First-principles data

DFT-PBEsol gives TaCrH [Amm2] a density of states within about 0.2 eV of the Fermi level of 0.606 states/eV per atom and a mean Fermi velocity of 3.800 10⁵ m/s.
DFT-PBE predicts that a nanosheet of Ti2SSe3 (in-plane uniaxial ε = +1.5%, ⊥ shortest lattice translation, other dimensions kept constant) (remark: doubtful) has a density of states within about 0.2 eV of the Fermi level of 0.225 states/eV per atom.
DFT-PBE predicts that SnZr2CGe2 [I-4m2] (under biaxial strain of -4.5% in the (001) plane) has a density of states within about 0.2 eV of the Fermi level of 0.505 states/eV per atom and a mean in-plane stress, positive in tension of -2.275 GPa.
DFT-r2SCAN gives Hf2NbMoN4 [P3m1] a density of states within about 0.2 eV of the Fermi level of 0.481 states/eV per atom.
DFT-PBEsol predicts that Se [C2/m] (at 6 GPa) (remark: doubtful: the k-mesh, or the interpolation on it, may be too coarse) has a density of states within about 0.2 eV of the Fermi level of 0.127 states/eV per atom.
DFT-PBEsol predicts that CaMnBi2 [P4/nmm] (-1% biaxial strain in the (110) plane) has a density of states within about 0.2 eV of the Fermi level of 0.362 states/eV per atom, a largest spin moment on one atom of 3.603 μB, an energy relative to the unstrained cell of 1.917 meV/atom and a mean in-plane stress, positive in tension of -1.024 GPa. Experiment gives unstrained CaMnBi2 (P4/nmm) an ordered moment of 3.73 μB (for Mn, 10 K, neutron powder diffraction).
DFT (LDA) gives SnMoS4 [P3m1] (at 2 GPa) a density of states within about 0.2 eV of the Fermi level of 0.212 states/eV per atom.
PBE+SOC gives PtAuSn8 [C222] (under biaxial strain of +2.4% in the (010) plane) (remark: doubtful) a density of states within about 0.2 eV of the Fermi level of 0.468 states/eV per atom.
DFT (LDA) predicts that ReTe2 [P63/mmc] has a density of states within about 0.2 eV of the Fermi level of 0.910 states/eV per atom.
revPBE gives Fe6CoPt [P4/mmm] (-3% uniaxial strain along [110], other dimensions held) a density of states within about 0.2 eV of the Fermi level of 0.631 states/eV per atom, a spin polarisation near the Fermi level of -43.73 % and a largest spin moment on one atom of 2.691 μB.
SCAN predicts that Ag2BaSnS4 [C2/m] (remark: doubtful) has a density of states within about 0.2 eV of the Fermi level of 0.191 states/eV per atom.
WC predicts that Ag5CuGaSn [Pmm2] (uniaxially strained by +1.5% along [100]) has a density of states within about 0.2 eV of the Fermi level of 0.279 states/eV per atom.